First-principles data

1. monoclinic GeO12Si4Sn (space group C2), +1% biaxial strain in the (001) plane: PBE calculated smallest direct gap 3.687 eV
2. trigonal In4SSeTe2 (space group P3m1): PBE+D3(BJ) volume 31.4 Å³ per atom
3. hcp Cd, +2% biaxial strain in the (0001) plane: r2SCAN volume 22.2 Å³ per atom [observed: unstrained Cd (P63/mmc): volume = 21.59 Å³/atom (diffraction)]
4. monoclinic Ge2SSe3Sn2 (space group Pm), +3% biaxial strain in the (001) plane, other dimensions held: rVV10 hole mass (harmonic mean over directions) 0.798 m_e, energy relative to the unstrained cell 11.30 meV/atom, mean in-plane stress, positive in tension 2.114 GPa
5. CoF2 (space group P42/mnm): r2SCAN density 4.647 g/cm³, mean distance to the nearest neighbour 2.004 Å, lattice constant a 4.663 Å, lattice constant c 3.185 Å, mean distance from the Co site to its 6 nearest neighbours 2.036 Å [observed: density = 4.46 g/cm³ (tetragonal), a = 4.7, c = 3.19 Å (rutile)]
6. monoclinic Ge2Se3Sn4Te3 (space group P2/m), at 2 GPa: r2SCAN volume 27.0 Å³ per atom
7. tetragonal Cu3V13 (space group P4/mmm): SCAN density of states within about 0.4 eV of the Fermi level 1.171 states/eV per atom
8. orthorhombic Nb2O6PbTa (space group Amm2): LDA (remark: doubtful) mean distance from the Pb site to its 10 nearest neighbours 2.740 Å